{"formula": "C₄NbSi₂W", "sg": "P3m1, no. 156", "xc": "DFT-PBEsol", "C33 [GPa]": 467.7, "C44 [GPa]": 13.42, "VRH Poisson's ratio": 0.387}
{"formula": "MgO", "sg": "Pm-3m", "expt.": "MgO (Fm-3m): volume = 9.28 Å³/atom (77 K, diffraction)", "xc": "DFT-PBEsol", "atomic volume [Å³ per atom]": 9.1}
{"formula": "Al₃BP₃Sb", "sg": "Pmm2, no. 25", "xc": "DFT-PBEsol", "enthalpy of formation [eV/atom]": -0.19}
{"formula": "CN₃Zr₄", "sg": "R3̄m, no. 166", "case": "pressure: 3 GPa", "xc": "PET-MAD-S 1.6 (machine-learned potential)", "lowest q = 0 optical phonon frequency ν_opt (minus sign if imaginary) [cm⁻¹]": 118.4}
{"formula": "AlMoNiW", "sg": "F4̄3m, no. 216", "xc": "PET-OMat-S (machine-learned potential)", "enthalpy of formation [eV/atom]": -0.02}
{"formula": "Hg₃S₄Se₂Zn₃", "sg": "Cm, no. 8", "xc": "optB88-vdW", "theoretical smallest valence-to-conduction band gap at the same k-point [eV]": 0.251}
{"formula": "FeNi₂Te₄", "sg": "C2/m, no. 12", "case": "pressure: 10 GPa", "xc": "DFT (r2SCAN)", "remark": "doubtful: the average over energy may be far from the value at the Fermi level itself, and can even change the other way", "density of states within about 0.2 eV of the Fermi energy [states/eV per atom]": 0.690}
{"formula": "IrPtSi₂Zr₂", "sg": "Pmn2₁, no. 31", "xc": "DFT (r2SCAN)", "theoretical density [g/cm3]": 10.70, "mean nearest-neighbour (NN) spacing [angstrom]": 2.559, "cell parameter a [angstrom]": 3.924, "b-axis lattice constant [angstrom]": 6.614, "c-axis length [angstrom]": 7.485, "mean bond length between the Ir site and its 12 nearest neighbours [angstrom]": 2.822}